Calculated properties

With LDA, we obtain for tetragonal NbBiSr2O6 [I4/m] (under an applied pressure of 2.5 GPa) a hole mass (harmonic mean over directions) of 0.427 m_e.
With HSE06@PBE, we obtain for SnWO5 [Pmn21] a calculated smallest direct gap of 3.035 eV.
With PBE, we obtain for trigonal Bi2NiPd [P-3m1] a lattice constant a of 4.251 Å, a lattice constant c of 5.521 Å, a density of 11.21 g/cm³ and a mean distance to the nearest neighbour of 2.763 Å.
With PBEsol, we obtain for gamma-Zn3P2O8 (uniaxial [010] strain of -1%) a calculated smallest direct gap of 3.681 eV.
Calculations on rhombohedral SnPb3 [R3m] with SevenNet-l3i5 (machine-learned potential) (remark: without LO-TO splitting) yield a top optical phonon of 131 cm⁻¹.
Calculations on zinc-blende GaBi [F-43m] (on the lattice of GaSb) with PET-OMat-S (machine-learned potential) (remark: without LO-TO splitting) yield a top optical phonon of 201 cm⁻¹.
With rev-vdW-DF2, we obtain for HfZrCl8 [P2] (+1.5% biaxial strain in the (001) plane) (remark: doubtful) a hole mass (harmonic mean over directions) of 2.060 m_e.
With PBEsol, we obtain for tetragonal Mo2Ta [I4/mmm] a resistivity times mean free path, ρλ (in the basal plane) of 8.279 10⁻¹⁶ Ω m² and a resistivity times mean free path, ρλ (along c) of 9.605 10⁻¹⁶ Ω m².
Calculations on fcc Ni with LDA yield an elastic constant C12 of 212.8 GPa, an elastic constant C44 of 158.5 GPa, a largest spin moment on one atom of 0.655 μB, a Poisson's ratio (Hill average) of 0.308, a longitudinal speed of sound in a polycrystal of 6.528 km/s and a transverse speed of sound in a polycrystal of 3.440 km/s. In experiments on Ni (Fm-3m), the C12 is 147 GPa (single crystal, bulk value, ultrasonic), the C44 is 124.7 GPa (cubic, single crystal, 298 K), the ordered moment is 0.62 μB (for Ni, neutron scattering), the Poisson's ratio is 0.3 (fcc, 298 K), the longitudinal speed of sound is 5480 m/s, or 5.48 km/s (polycrystal, unmagnetized) and the transverse speed of sound is 2929 m/s (293 K, unmagnetised, soft).
With LDA+SOC, we obtain for orthorhombic Ge2N2O [Cmc2_1] (uniaxial [001] strain of -0.5%) a mean electron mass of 0.32 electron masses.
With PBEsol, we obtain for tetragonal ordered Mg0.25Zn0.75O [I-42m] (+1.5% (001) biaxial strain) a strain normal to the (001) plane of -2.411 %.
With PBE, we obtain for hexagonal TiP [P6_3/mmc] (cell parameters taken from TiAs) a density of states within about 0.2 eV of the Fermi level of 0.489 states/eV per atom.
With r2SCAN, we obtain for In3GaTe2Se2 [F222] (-2% uniaxial strain along [001]) a longest distance from In to its first shell of neighbours of 3.524 Å and a mean transverse strain of 0.417 %.
With r2SCAN, we obtain for MgBi [P-6m2] (remark: doubtful: it relaxed to a cell whose proportions differ from the given one's by over 8%) a volume of 27.7 Å³ per atom.
With r2SCAN+rVV10, we obtain for Cs2PtC2 [P-3m1] (remark: doubtful) a hole mass (harmonic mean over directions) of 0.369 m_e.
With PBEsol, we obtain for trigonal ZnCdSSe [P3m1] (+1.5% biaxial (0001) strain at constant perpendicular cell length) a mean electron mass of 0.10 electron masses.
With WC, we obtain for fluorite CdF2 [Fm-3m] (-4.5% uniaxial strain along [110]) a mean electron mass of 0.38 electron masses. Measurements on unstrained CdF2 (Fm-3m) find an electron mass of 0.4 m_e.
Calculations on cubic InF3 [Pm-3m] with PBEsol yield a mean electron mass of 0.40 electron masses.
Calculations on orthorhombic PtZrSi2 [Pmma] with LDA yield a density of 8.949 g/cm³, a mean distance to the nearest neighbour of 2.551 Å, a lattice constant a of 7.322 Å, a lattice constant b of 3.638 Å, a lattice constant c of 4.771 Å and a mean distance from the Zr site to its 12 nearest neighbours of 2.899 Å.
With r2SCAN, we obtain for orthorhombic MnSiN2 [Pna2_1] a volume of 10.7 Å³ per atom. Measurements on it find a volume of 10.89 Å³/atom (diffraction).
With r2SCAN+rVV10, we obtain for orthorhombic SnSO4 [Pnma] an energy of formation of -1.54 eV per atom. As measured, it has a formation enthalpy of -887 kJ/mol.
Calculations on rhombohedral Cu6Nb7 [R-3m] with PBEsol yield a density of states within about 0.4 eV of the Fermi level of 0.835 states/eV per atom.
With PBE, we obtain for cubic WBa3O6 [Fm-3m] an energy of formation of -2.57 eV per atom.
Calculations on Sr2OF2 [Cmmm] with TPSS yield a mean electron mass of 0.56 electron masses.